formula, space group, case, functional, remark, result, measured
ordered ZrS1.5Se0.5, C2/m, -, PET-MAD-S 1.6+D3(BJ) (machine-learned potential), -, shear modulus (VRH average) 18.87 GPa; isotropic Young's modulus in the Voigt–Reuss–Hill (VRH) scheme 47.94 GPa; VRH Poisson's ratio 0.270, -
chromium platinum gold phosphide (CrPt4AuP), P4/mmm, -, PET-OMat-S (machine-learned potential), -, enthalpy of formation -0.26 eV/atom, -
ordered Ga0.2Al0.8P0.2Sb0.8, R3m, -, sX-LDA, -, calculated smallest direct gap 0.372 eV, -
lutetium yttrium oxide (LuYO4), Cm, -, r²SCAN, -, harmonic mean of the directional hole effective masses 2.071 m_0, -
copper tin telluride (Cu2SnTe3), Imm2, "(010) biaxial strain, ε_∥ = +1.5%, ε_⊥ = 0", r²SCAN, -, average nearest-neighbor distance ⟨d_NN⟩ 2.635 Å; smallest first-neighbour distance of copper 2.598 Å; maximum first-shell Cu–neighbour separation r_max 2.613 Å, -
intermetallic MgY2, I4/mmm, -, HSE, -, density of states N(E) averaged over approximately E_F ± 0.2 eV 0.790 states/eV per atom; average band velocity magnitude at E_F 2.894 10⁵ m/s, -
intermetallic Ta3Cr2, I4/mmm, -, GGA-PBEsol, -, calculated bandgap energy 0.00 eV, -
SiGe4, R-3m, -1% biaxial strain in the (11-20) plane, HSE, -, calculated bandgap energy 0.85 eV, "unstrained Ge0.8Si0.2 (alloy, Fd-3m): band gap = 0.86 eV (single crystal)"
C6H4Br2O2Se, Pc, external pressure of 1 GPa, CHGNet 0.3.0+D3(BJ) (machine-learned potential), without LO-TO splitting, ω_max(Γ) 3006 cm^-1, -
TiO2(B), C2/m, strained +4.5% in shear between [001] and [010], r²SCAN, -, effective mass of electrons 2.14 m_0, "unstrained TiO2 (anatase, I41/amd): electron mass = 1 m_e (approximate)"
chromium bismuth telluride (Cr2BiTe6), P-31m, ferromagnetic (0001) planes stacked antiferromagnetically, r²SCAN, -, density of states N(E) averaged over approximately E_F ± 0.4 eV 0.352 states/eV per atom; max. atomic spin moment m_s 2.932 μ_B, -
vanadium titanium platinum sulfide (VTi2Pt2S10), P-3m1, in the unit cell of VSn2Pt2S10, SCAN+rVV10, -, calculated bandgap energy 0.00 eV, -
calcium copper oxide (CaCuO2), Cmmm, "(010) biaxial strain, ε_∥ = +3%, ε_⊥ = 0", PBEsol+DMFT, -, largest long-lived d-shell local moment in the paramagnetic state 0.795 μ_B; maximum equal-time d-shell moment 0.921 μ_B, -
strontium chromium tantalum oxide (Sr2CrTaO6), P4/mbm, -, r²SCAN, not the ground state, max. atomic spin moment m_s 2.750 μ_B; optical transition energy (median) 7.540 eV; total-energy difference E − E(ordered I4/m) 34.77 meV/atom, -
tantalum tungsten boride (Ta3WB3), R3m, "+2.25% strain along [0001], no Poisson relaxation", r²SCAN, -, average nearest-neighbor distance ⟨d_NN⟩ 2.246 Å; smallest first-neighbour distance of tantalum 2.243 Å; maximum first-shell Ta–neighbour separation r_max 2.306 Å, -
A15 V3Sn, Pm-3n, -1% biaxial strain in the (111) plane, r²SCAN+SOC, -, atomic volume 15.0 Å3/atom, unstrained V3Sn (Pm-3n): volume = 15.23 Å³/atom (diffraction)
C2Br6Zn, P21/c, external pressure of 2 GPa, HSE06+D3, -, atomic volume 26.3 Å3/atom, -
intermetallic BaZnAlGa2, Imm2, -, GGA-PBEsol, -, K_0 56 GPa, -
V4C2SnPb, P-6m2, -, HSE, "doubtful: the average over energy may be far from the value at the Fermi level itself, and can even change the other way", density of states N(E) averaged over approximately E_F ± 0.2 eV 0.352 states/eV per atom, -
intermetallic LiNbCoAl, P42/mmc, -, LAK, -, density of states N(E) averaged over approximately E_F ± 0.4 eV 0.333 states/eV per atom; spin polarization P close to the Fermi level -21.32 %; max. atomic spin moment m_s 1.398 μ_B, -
KBaP, F-43m, -1.2% biaxial strain in the (110) plane, GGA-PBEsol, -, atomic volume 35.3 Å3/atom, -
hafnium zirconium nitride (Hf2Zr3N4), P-3m1, "biaxial ε_∥ = -1.5%, (0001) plane", r²SCAN-L, -, E_strain 9.010 meV/atom; avg. in-plane stress (+ = tension) -7.016 GPa, -
Hg5CrNi2O8, P4/mmm, -, DFT-LDA, "doubtful: the run may have ended in a false, metastable or unconverged electronic or spin state", net magnetic moment μ 0.00 μB per atom, -
ordered Ga0.125Al0.875P0.25As0.75, Pm, "(100) biaxial strain, ε_∥ = +2%, ε_⊥ = 0", r²SCAN, -, harmonic mean of the directional hole effective masses 0.281 m_0; E_strain 9.977 meV/atom; avg. in-plane stress (+ = tension) 3.476 GPa, -